First-principles data

InSb, uniaxially strained by +2% along [110] | LDA | volume per atom 34 Å^3/atom [experimental value: unstrained InSb (F-43m): volume = 33.98 Å³/atom (diffraction)]
ZrLi3NaSe4 [P-43m] | WC | volume per atom 28 Å^3/atom